First-principles data

1. theta-tantalum(III) nitride: PBEsol DOS near E$_F$ (about ±0.2 eV) 0.035 states/eV per atom
2. Pd [Fm-3m]: PBE DOS near E$_F$ (about ±0.2 eV) 2.262 states/eV per atom, mean magnitude of the group velocity on the Fermi surface 2.728 10⁵ m/s, intraband plasma frequency ω$_p$ (isotropic average) 6.995 eV, (ρλ)_avg over directions 4.351 10⁻¹⁶ Ω m² [observed: plasma energy 6.5 eV (crystalline, Drude fit)]
3. RuO$_2$ (ruthenia) [P4$_2$/mnm, no. 136], biaxial ε$_∥$ = +2%, (001) plane: PBEsol DOS near E$_F$ (about ±0.2 eV) 0.657 states/eV per atom, intraband plasma frequency ω$_p$ (isotropic average) 3.612 eV, basal-plane Drude plasma energy ħω_p 3.626 eV, c-axis unscreened plasma energy 3.584 eV, (ρλ)_avg over directions 11.40 10⁻¹⁶ Ω m², (ρλ)_ab 11.55 10⁻¹⁶ Ω m² [observed: RuO2 (P42/mnm): plasma energy 3.16 eV (in the basal plane, for light polarised along a, at 10 K and at room temperature, from optical reflectivity, on a single crystal); unstrained RuO2 (P42/mnm): plasma energy 5.22 eV (Drude term of Drude-Lorentz fit, bulk)]
4. L12 LuAl$_3$: PBEsol DOS near E$_F$ (about ±0.2 eV) 0.317 states/eV per atom, mean magnitude of the group velocity on the Fermi surface 7.851 10⁵ m/s, intraband plasma frequency ω$_p$ (isotropic average) 6.111 eV, (ρλ)_avg over directions 12.38 10⁻¹⁶ Ω m²
5. NiCuSn [P3m1, no. 156]: PBEsol DOS near E$_F$ (about ±0.2 eV) 0.561 states/eV per atom, mean magnitude of the group velocity on the Fermi surface 5.688 10⁵ m/s, intraband plasma frequency ω$_p$ (isotropic average) 6.330 eV, basal-plane Drude plasma energy ħω_p 6.350 eV, c-axis unscreened plasma energy 6.290 eV, (ρλ)_avg over directions 8.262 10⁻¹⁶ Ω m²
6. CsCl-type MgY: r2SCAN DOS near E$_F$ (about ±0.2 eV) 1.147 states/eV per atom, mean magnitude of the group velocity on the Fermi surface 3.537 10⁵ m/s, intraband plasma frequency ω$_p$ (isotropic average) 4.176 eV, (ρλ)_avg over directions 11.69 10⁻¹⁶ Ω m²
7. AgCuTi$_2$ [P3m1, no. 156]: r2SCAN DOS near E$_F$ (about ±0.2 eV) 0.743 states/eV per atom, mean magnitude of the group velocity on the Fermi surface 1.977 10⁵ m/s, intraband plasma frequency ω$_p$ (isotropic average) 2.014 eV, basal-plane Drude plasma energy ħω_p 2.093 eV, c-axis unscreened plasma energy 1.846 eV, (ρλ)_avg over directions 26.07 10⁻¹⁶ Ω m²
8. Au2AgSn [P-6m2]: r2SCAN+rVV10+SOC DOS near E$_F$ (about ±0.2 eV) 0.464 states/eV per atom, mean magnitude of the group velocity on the Fermi surface 7.918 10⁵ m/s
9. Ti$_2$InN MAX phase: PBEsol DOS near E$_F$ (about ±0.2 eV) 0.564 states/eV per atom
10. LiAlSi [P4/nmm, no. 129]: r2SCAN DOS near E$_F$ (about ±0.2 eV) 0.089 states/eV per atom
11. B2 ruthenium monoaluminide, (001) biaxial strain, ε$_∥$ = -3%, ε$_⊥$ = 0: PBEsol DOS near E$_F$ (about ±0.2 eV) 0.703 states/eV per atom, mean magnitude of the group velocity on the Fermi surface 6.100 10⁵ m/s, intraband plasma frequency ω$_p$ (isotropic average) 8.296 eV, basal-plane Drude plasma energy ħω_p 8.291 eV, c-axis unscreened plasma energy 8.307 eV, (ρλ)_avg over directions 5.311 10⁻¹⁶ Ω m²
12. Zr2HfC3 [P-3m1], on the lattice of Zr2TiC3: PBEsol+SOC DOS near E$_F$ (about ±0.2 eV) 0.133 states/eV per atom
13. L12 InPt$_3$ [Pm$\bar{3}$m, no. 221]: PBEsol DOS near E$_F$ (about ±0.2 eV) 0.741 states/eV per atom, mean magnitude of the group velocity on the Fermi surface 3.963 10⁵ m/s, intraband plasma frequency ω$_p$ (isotropic average) 4.936 eV, (ρλ)_avg over directions 9.494 10⁻¹⁶ Ω m²
14. HfMoVC$_2$ [R3m, no. 160]: PBEsol DOS near E$_F$ (about ±0.2 eV) 0.313 states/eV per atom, modulus of rigidity (Hill average) 140.9 GPa, VRH Young's modulus 353.5 GPa, C$_{11}$ 448.3 GPa, C$_{12}$ 111.3 GPa, C$_{13}$ 146.6 GPa
15. hcp elemental ruthenium [P6$_3$/mmc, no. 194], at a pressure of 4.5 GPa: LDA DOS near E$_F$ (about ±0.2 eV) 0.727 states/eV per atom, mean magnitude of the group velocity on the Fermi surface 7.308 10⁵ m/s, modulus of rigidity (Hill average) 229.0 GPa, VRH Young's modulus 575.5 GPa, C$_{11}$ 691.4 GPa, C$_{12}$ 243.6 GPa [observed: Ru (P63/mmc) at ambient pressure: shear modulus 172 GPa, C11 576.3 GPa; Ru (cph, P63/mmc) at ambient pressure: Young's modulus 417 GPa; Ru (hcp, P63/mmc) at ambient pressure: C12 187.8 GPa (single crystal, 298 K, adiabatic)]
16. NiAs-type IrSn: revPBE DOS near E$_F$ (about ±0.2 eV) 0.377 states/eV per atom, mean magnitude of the group velocity on the Fermi surface 8.168 10⁵ m/s